Simulation summary

The (110) facet of In₃NP₂ (space group Cmc2₁) (3.8 Å film) was studied in HSE06, where its theoretical E_g (direct) equals 2.831 eV. Within HSE12, a sheet of Hf3Zr2SSe9 (space group Cm) (1 layer) is found to have a theoretical E_g (direct) of 1.553 eV. Within HSE06, the (100) facet of Zn₂CdTe₃ (zinc cadmium telluride) (space group Cmc2₁) (6.6 Å film) is found to have a theoretical E_g (direct) of 3.011 eV. Within N12, the (101) surface of BaAl2Te4 (space group P4/nbm) (5.2 Å film) is found to have a theoretical E_g (direct) of 2.168 eV. The (100) surface of K3OBr (space group P4/mbm) (10.9 Å film) was studied in HSE06, where its theoretical E_g (direct) equals 1.551 eV. Within r2SCAN+rVV10, the (010) facet of BaBi₂O₆ (barium bismuth oxide) (space group Fddd) (6.1 Å film) is found to have a theoretical E_g (direct) of 1.650 eV. Experiment gives bulk BaBi2O6 (PbSb2O6 type, P-31m) a band gap of 1.93 eV. ordered Hg₀.₅Zn₀.₅Te (space group Pmn2₁) was studied in mBEEF, where its theoretical E_g (direct) equals 0.270 eV. The (010) facet of AuBaSbTe₃ (space group P2₁/m) (4.4 Å film) was studied in HSE06, where its theoretical E_g (direct) equals 1.449 eV. The (010) surface of PbCdSn2Te4 (space group C2/m) (11.1 Å film) was studied in HSE06, where its theoretical E_g (direct) equals 0.749 eV. Within PBEsol, the (010) facet of GaIn₄PSb₄ (space group Cm) (4.5 Å film) is found to have a theoretical E_g (direct) of 1.355 eV. A two-dimensional (2D) nanosheet of InSbSeTe₂ (space group R3̄m) (2 layers) was studied in r2SCAN+rVV10, where its theoretical E_g (direct) equals 0.835 eV. The (112̄0) facet of MgCdZn₂Te₄ (magnesium cadmium zinc telluride) (space group P3m1) (8.8 Å film) was studied in r2SCAN+rVV10, where its theoretical E_g (direct) equals 2.540 eV. Within HISS, Y₄N₂S₂Se (space group C2/m) is found to have a theoretical E_g (direct) of 2.786 eV and a directionally averaged hole effective mass (harmonic mean) of 0.567 m_0. The (001) surface of K2TlCl3 (space group Immm) (13.3 Å film) was studied in HSE06, where its theoretical E_g (direct) equals 4.827 eV. Within GW (G0W0 from PBEsol), the (100) facet of Sr₄PbSe₅ (strontium lead selenide) (space group I4/m) (4.9 Å film) is found to have a theoretical E_g (direct) of 2.174 eV. The (001) surface of Na2Cu2ZrS4 (space group C2/m) (6.5 Å film) was studied in r2SCAN, where its theoretical E_g (direct) equals 0.251 eV. A sheet of Mo2S3Se (space group Pmc21) (4 layers) was studied in HSE06+D3, where its theoretical E_g (direct) equals 1.096 eV. The (001) surface of SnZnO2 (space group P-1) (22.2 Å film) was studied in HISS, where its theoretical E_g (direct) equals 2.883 eV. A two-dimensional (2D) nanosheet of SnTeS₄ (space group Pmn2₁) (1 layer) was studied in HSE06+D3(BJ), where its theoretical E_g (direct) equals 1.649 eV and its directionally averaged hole effective mass (harmonic mean) equals 0.479 m_0. The (100) facet of PbCs₂F₂Cl₂ (space group I4/mmm) (12.2 Å film) was studied in MS-B86bl, where its theoretical E_g (direct) equals 3.739 eV. A two-dimensional (2D) nanosheet of ordered In₀.₅Ga₀.₅S (space group Cm) (3 layers) was studied in HSE06+D3, where its theoretical E_g (direct) equals 2.951 eV. Within AM05, the (110) facet of ordered InTe₀.₅S₀.₅ (space group Pmn2₁) (12.5 Å film) is found to have a theoretical E_g (direct) of 1.271 eV. The (010) facet of La₂LiO₃H (space group Immm) (3.7 Å film) was studied in N12-SX, where its theoretical E_g (direct) equals 4.240 eV. The (001) surface of Na3Ca2BiO6 (space group Fddd) (14.9 Å film) was studied in PBEsol, where its theoretical E_g (direct) equals 1.582 eV. Within rVV10, VOF₃ (space group Cmc2₁) is found to have a theoretical E_g (direct) of 3.261 eV. The (010) facet of Al₃In₂P₄Sb (space group Cm) (8.2 Å film) was studied in HISS, where its theoretical E_g (direct) equals 2.267 eV. A two-dimensional (2D) nanosheet of Sn₂ZrS₂Se₄ (space group C2/m) (2 layers) was studied in HISS, where its theoretical E_g (direct) equals 1.831 eV. Zn5STe4 (space group Imm2) was studied in LDA, where its theoretical E_g (direct) equals 0.795 eV. Within HSE06, Ga₂PBi (space group I4̄2d) is found to have a theoretical E_g (direct) of 0.462 eV. Within r2SCAN+D3(BJ), the (100) surface of YSc2N3 (space group Cmcm) (11.4 Å film) is found to have a theoretical E_g (direct) of 1.246 eV. The (010) facet of monoclinic wolframite NbScO₄ (5.7 Å film) was studied in PBEsol, where its theoretical E_g (direct) equals 3.841 eV. When bulk NbScO4 (monoclinic wolframite-type, P2/c) is measured, the band gap is 4.8 eV (powder, UV-vis diffuse reflectance). Within HSE12, Tl₂GeF₆ (space group P3̄m1) is found to have a theoretical E_g (direct) of 6.348 eV.